Calculated properties

vdW-DF2 run on Ru2CoNiAl4 (Immm) finished: atomic volume = 13.4 A^3/atom
EAM (force field) run on Ni3CuAl2 (P3m1) (remark: doubtful: it relaxed to a cell whose proportions differ from the given one's by over 8%) finished: atomic volume = 12.8 A^3/atom
DFT-r2SCAN run on K3RhClF5 (Cm, No. 8) finished: atomic volume = 21.1 A^3/atom
DFT-PBEsol run on MnPtCo3Ni3 (Amm2) finished: atomic volume = 11.3 A^3/atom
DFT-PBEsol run on Nb3CrC3 (R3m, No. 160) finished: atomic volume = 11.3 A^3/atom
DFT-PBEsol run on YScSn6 (P4/mmm, No. 123) finished: atomic volume = 24.4 A^3/atom
DFT-r2SCAN run on Sc2GaAlN4 (I-4, No. 82) finished: atomic volume = 12.6 A^3/atom
DFT (LDA) run on Ru2RhNi2Ga5 (R-3m, No. 166), -1% [0001] uniaxial strain finished: atomic volume = 12.5 A^3/atom
DFT (LDA) run on Ga2SSe2 (P-3m1) finished: atomic volume = 20.3 A^3/atom
DFT-HSE06 run on Ca2ZnWO6 (R3, No. 146) finished: atomic volume = 12.0 A^3/atom
DFT-PBEsol run on SrSn2NiF8 (P2/m, No. 10) finished: atomic volume = 16.6 A^3/atom
HSE06+D3 run on N (C2/m, No. 12), at 1.5 gigapascals finished: atomic volume = 17.4 A^3/atom
DFT-HSE06 run on CaRh3Ge2 (P6/mmm, No. 191), -3% [0001] uniaxial strain finished: atomic volume = 16.9 A^3/atom
DFT-PBEsol run on cubic CsPbCl3 (Pm-3m) finished: atomic volume = 35.4 A^3/atom; vs measured: volume 35.22 Å³/atom (diffraction)
DFT-PBEsol run on Ta9Cu (Cmmm), at 3 GPa finished: atomic volume = 16.9 A^3/atom
DFT-PBEsol run on Cs2HgSe2 (C2/m, No. 12) finished: atomic volume = 42.2 A^3/atom; vs measured: Cs2HgSe2 (Pbam): volume 39.83 Å³/atom (100 K, diffraction)